Simulation summary

In experiments on Ba2MnTeO6 (Fm-3m), the volume is 13.91 Å³/atom (diffraction). PBEsol predicts that Ba2MnTeO6 (P4/mmm) (P4/mmm order with 33% unlike pairs) has a cell volume per atom of 13.5 Å3/atom.
r²SCAN gives PbHg2SeTe2 (P3m1, #156) a cell volume per atom of 36.8 Å3/atom.
PET-OMat-S (machine-learned potential) predicts that Sc2InO (R-3m, #166) (pressurized to 1.5 GPa) has a cell volume per atom of 16.8 Å3/atom.
PET-MAD-S 1.6 (machine-learned potential) gives Cu3CS4 (I-42m, #121) (+0.5% strain applied along the [001] axis) a cell volume per atom of 15.3 Å3/atom.
MACE-MPA-0 (machine-learned potential) predicts that Cs2RbAgF6 (Fm-3m, #225) has a cell volume per atom of 22.1 Å3/atom.
PET-OMat-S (machine-learned potential) gives CuGe4Se3Te2 (I4mm) (at 2 GPa) a cell volume per atom of 22.8 Å3/atom.
HSE06 gives Pt2Ni3Pb4 (P3m1, #156) ((0001) plane strained biaxially by -1.5%) a cell volume per atom of 18.4 Å3/atom.
SevenNet-0 (machine-learned potential) predicts that Pb7S3SeTe3 (R3m, #160) ((10-10) plane strained biaxially by -4.5%) has a cell volume per atom of 29.8 Å3/atom.
HSE06 gives VTi2Si2C5 (P3m1, #156) (remark: doubtful) a cell volume per atom of 11.5 Å3/atom.
MACE-MPA-0+D3(BJ) (machine-learned potential) predicts that La2YScO6 (P2_1/c, #14) ((001) plane strained biaxially by -0.8%) has a cell volume per atom of 14.1 Å3/atom.
When C4F12O5Sb2 (C2/c) at ambient pressure is measured, the volume is 14.76 Å³/atom (diffraction). vdW-DF3-opt1 predicts that C4F12O5Sb2 (C2/c, #15) (pressurized to 2 GPa) has a cell volume per atom of 12.2 Å3/atom.
PET-OMat-S (machine-learned potential) predicts that Ni3AuCu2 (P6/mmm) has a cell volume per atom of 14.3 Å3/atom.
Experimentally, SO2 (Aea2) has a volume of 18.45 Å³/atom (143 K, diffraction). SevenNet-l3i5+D3(BJ) (machine-learned potential) predicts that sulfur dioxide (P2_1, #4) has a cell volume per atom of 17.5 Å3/atom.
PET-OMAD-S (machine-learned potential) gives ordered BeGe0.5Si0.5As2 (P1, #1) a cell volume per atom of 19.2 Å3/atom.
HSE06 gives ordered La2GeS0.5Se0.5 (Cmmm, #65) (pressurized to 1 GPa) a cell volume per atom of 28.2 Å3/atom.
r²SCAN gives Rh3NiGa2 (P-3m1, #164) a cell volume per atom of 13.2 Å3/atom.
r²SCAN gives Mg3PN3 (P6_3/mmc, #194) (pressurized to 1.5 GPa) a cell volume per atom of 12.8 Å3/atom.
PBEsol predicts that ZrAu4 (I4/m, #87) ((001) plane strained biaxially by -1%) has a cell volume per atom of 17.5 Å3/atom.
PBEsol gives Ca3Zn2CdS3Se3 (Cm) a cell volume per atom of 25.5 Å3/atom.
r2SCAN+D3(BJ) gives ZrPtS4 (P2/m) (-0.5% uniaxial strain along [001]) a cell volume per atom of 20.6 Å3/atom.
r²SCAN predicts that SrCoNiP2 (F222, #22) (I-4m2 ordering) has a cell volume per atom of 16.7 Å3/atom.
PBEsol gives TaHg3 (P-6m2, #187) a cell volume per atom of 19.9 Å3/atom.
r²SCAN gives lithium aluminum disulfide (I-42d, #122) a cell volume per atom of 19.7 Å3/atom.
PBEsol predicts that VHfCN (R3m, #160) (-0.75% strain applied along the [1-100] axis) has a cell volume per atom of 10.2 Å3/atom.
SevenNet-0 (machine-learned potential) predicts that InGa5Sb3As3 (Pmm2) has a cell volume per atom of 27.6 Å3/atom.
r2SCAN+D3(BJ) predicts that beta-indium monoselenide (+2% strain applied along the [0001] axis) has a cell volume per atom of 30.2 Å3/atom.
PBEsol gives MgCd4S3Te2 (R3m) (+1.5% uniaxial strain along [0001]) a cell volume per atom of 28.3 Å3/atom.
Measurements on C6H6N2O5 (P21/c) at ambient pressure find a volume of 10.14 Å³/atom (150 K, diffraction). CHGNet 0.3.0+D3(BJ) (machine-learned potential) predicts that C6H6N2O5 (P2_1/c, #14) (pressurized to 1 GPa) has a cell volume per atom of 9.0 Å3/atom.
PET-OMat-S (machine-learned potential) gives manganese mononitride (I4/mmm, #139) ((100) plane strained biaxially by +2%) a cell volume per atom of 8.7 Å3/atom.
PBEsol predicts that K2CuTlF6 (Fm-3m) has a cell volume per atom of 15.9 Å3/atom.
SevenNet-0 (machine-learned potential) predicts that ordered Ta0.25Nb0.75CoP (Pm, #6) (pressurized to 6 GPa) has a cell volume per atom of 12.5 Å3/atom.
In the lab, unstrained C5H3I2N (Fmm2) shows a volume of 16.30 Å³/atom (148 K, diffraction). PET-OMat-S+D3(BJ) (machine-learned potential) gives C5H3I2N (Fmm2, #42) (-0.75% strain applied along the [100] axis) a cell volume per atom of 15.7 Å3/atom.